Simulation summary

| Formula | Space group | System | Method | Remark | Electron band mass [mₑ] | expt. |
|---|---|---|---|---|---|---|
| InGaAl2O6 | R3 | +1.5% biaxial strain in the (0001) plane | PBEsol | - | 0.28 | - |
| ScGe2SbS5 | P3m1 | - | LDA | - | 0.75 | - |
| GeC7 | P-43m | +1% biaxial strain in the (001) plane | PBEsol | - | 0.42 | - |
| Ag2TaNbO6 | R3 | - | PW91 | - | 0.63 | - |
| CdMnTe2 | Cm | -0.75% biaxial strain in the (001) plane | PBE | - | 0.16 | - |
| PbMgSeTe | P3m1 | - | PBEsol | - | 0.38 | - |
| SnSiO4 | P21 | +0.75% uniaxial strain along [001] | PBEsol | - | 0.59 | - |
| beta-quartz SiO2 | - | +1% uniaxial strain along [1-100] | PBE+D3(BJ) | - | 0.53 | SiO2 (amorphous): electron mass = 0.5 m_e (film, tunnelling effective mass, thermally grown thin oxide, Fowler-Nordheim tunnelling) |
| SrMg2N2 | P4mm | -1.5% uniaxial strain along [100], other dimensions held | TPSS | - | 0.24 | - |
| BAl3N4 | Cm | - | SCAN | - | 0.44 | - |
| Sn3S4Se2 | - | nanosheet, +1% biaxial strain in its plane | PBE | doubtful | 0.36 | - |
| Al4PAs2Sb | Cm | - | PBE | doubtful | 0.34 | - |
| SnSi5C6 | Cm | -3.6% biaxial strain in the (001) plane | PBEsol | - | 0.36 | - |
| zinc blende CdSe | F-43m | - | PBE | - | 0.05 | CdSe (F-43m): electron mass = 0.119 m_e (film, doped, 10.5 nm, 4.2 K, cyclotron resonance) |
| cubic Na3SbS4 | - | at 2 GPa | GLLB-SC | - | 1.03 | - |
| GaVO4 | Cmmm | at 5 GPa | PBE | - | 0.72 | - |